First-principles data

With r2SCAN+D4, we obtain for rhombohedral SbAsN₆ in R3, No. 146 a V/N of 11.6 Å³ per atom.
With hybrid DFT (HSE06), we obtain for monoclinic copper niobium oxide (CuNbO₃) in C2/m, No. 12 ((001) in-plane biaxial strain of -2%) (remark: without LO-TO splitting) an ω_max(Γ) of 928 cm⁻¹.
Calculations on tetragonal intermetallic TaMo₂Ga in P4/mmm, No. 123 with hybrid DFT (HSE06) yield a theoretical energy band gap of 0.00 eV.
Calculations on Ga2AlP2As in I-4m2 with WC yield a V/N of 21.5 Å³ per atom.
Calculations on BaCuSb in Cmcm with DFT (PBEsol) yield a theoretical energy band gap of 0.00 eV.
Calculations on cubic scandium zirconium oxide (Sc₂Zr₂O₇) in Fd3̄m, No. 227 with DFT (r2SCAN) (remark: doubtful) yield a hole conductivity effective mass (directional harmonic mean) of 1.134 m_e.
With hybrid DFT (HSE06), we obtain for monoclinic ordered In₀.₇₅Al₀.₂₅Bi in Pm, No. 6 a V/N of 36.7 Å³ per atom.
Calculations on monoclinic Ga₃Al₂As₃P₂ in Cm, No. 8 ([001], [010] shear strain component = +2.25%) with GW (G0W0@PBEsol) yield a theoretical direct gap Eg,dir of 1.964 eV.
Calculations on hexagonal intermetallic BaZnCu in P6̄m2, No. 187 with BLYP yield a formation enthalpy of -0.27 eV atom⁻¹.
Calculations on rhombohedral Ge₂Si₇C in R3m, No. 160 with optB86b-vdW yield a V/N of 18.9 Å³ per atom.
Calculations on orthorhombic CaMg₂SeS₂ in Immm, No. 71 with DFT (LDA) (remark: doubtful: it includes the strain energy of another functional's geometry) yield a formation enthalpy of -1.70 eV atom⁻¹.
Calculations on trigonal Ga₂BP₃ in P3m1, No. 156 with DFT (r2SCAN) yield a theoretical energy band gap of 1.14 eV.
With vdW-DF3-opt1, we obtain for InBiO4 in Cmmm a lowest zone-center optical phonon frequency (negative if imaginary) of 17.97 cm⁻¹.
With DFT (PBEsol), we obtain for PdIn6 in P4/mmm a formation enthalpy of -0.13 eV atom⁻¹.
With EAM (force field), we obtain for ZrFe4Co in R3m a V/N of 12.6 Å³ per atom.
Calculations on rhombohedral intermetallic BaAuCuZn in R3m, No. 160 with DFT (r2SCAN) yield a room-temperature resistivity of 22.7 uOhm cm.
Calculations on orthorhombic ZrGeO₄ in Cmmm, No. 65 with DFT (LDA) yield a V/N of 10.8 Å³ per atom. Experimentally, ZrGeO4 (I41/a) has a volume of 10.41 Å³/atom (diffraction).
Calculations on orthorhombic CGe₃Si in Imm2, No. 44 with hybrid DFT (HSE06) yield a N(E) within ~0.2 eV of EF of 0.018 states/eV per atom.
Calculations on trigonal KSbS₂ in P3̄m1, No. 164 with DFT (LDA) yield a Debye temperature from elastic constants of 293.3 K.
With DFT (LDA), we obtain for trigonal Pb₂CdSSe₂ in P3̄m1, No. 164 a hole conductivity effective mass (directional harmonic mean) of 0.226 m_e.
With PET-MAD-S 1.6 (machine-learned potential), we obtain for monoclinic cadmium mercury zinc telluride (Cd₂Hg₂ZnTe₅) in Cm, No. 8 a V/N of 33.8 Å³ per atom.
With rVV10, we obtain for monoclinic AlSiTe₃ in C2/m, No. 12 ((001) in-plane biaxial strain of +1.5%) (remark: without LO-TO splitting) an ω_max(Γ) of 465 cm⁻¹.
Calculations on beta-C₂H₂O₄ with rVV10 (remark: without LO-TO splitting) yield an ω_max(Γ) of 2816 cm⁻¹.
With SevenNet-l3i5 (machine-learned potential), we obtain for hexagonal lutetium hafnium nitride (LuHfN) in P6̄m2, No. 187 a bulk elastic modulus of 109 GPa.
With hybrid DFT (HSE06), we obtain for tetragonal Ta₂IrPtCu₂Al₂ in P4̄m2, No. 115 (fixed Zr₂IrPtCu₂Al₂ cell) a N(E) within ~0.2 eV of EF of 0.336 states/eV per atom.
With DFT (LDA), we obtain for B2 PdCu in Pm-3m (-0.5% biaxial strain in the (111) plane) a N(E) within ~0.2 eV of EF of 0.981 states/eV per atom, an average Fermi velocity of 3.118 10⁵ m/s, a strain energy per atom of 0.673 meV atom⁻¹ and a mean in-plane normal stress in the tension-positive convention of -1.898 GPa.
With hybrid DFT (HSE06), we obtain for AlB2-type TiB₂ ((101̄0) in-plane biaxial strain of +1.2%) (remark: without LO-TO splitting) an ω_max(Γ) of 922 cm⁻¹.
With DFT (r2SCAN), we obtain for rhombohedral cesium yttrium thallium iodide (CsYTl₂I₆) in R3, No. 146 a formation enthalpy of -1.45 eV atom⁻¹.
Calculations on tetragonal Ca₄BiSeSI in I4̄m2, No. 119 with PET-OMAD-S (machine-learned potential) yield a formation enthalpy of -1.57 eV atom⁻¹.
With DFT (r2SCAN), we obtain for monoclinic intermetallic BaAu₂Sn₂ in P2₁/m, No. 11 a V/N of 26.3 Å³ per atom. Experimentally, BaAu2Sn2 (P4/nmm) has a volume of 25.76 Å³/atom (273 K, diffraction).
With DFT (r2SCAN), we obtain for CuAl2-type Zr₂Ni (+2.25% uniaxial strain parallel to [110]) a V/N of 18.3 Å³ per atom. Experiment gives unstrained Zr2Ni (I4/mcm) a volume of 18.47 Å³/atom (diffraction).
Calculations on rhombohedral Sr₂PCl in R3̄m, No. 166 (fixed Ba₂PCl cell) with optB88-vdW yield a theoretical direct gap Eg,dir of 1.300 eV.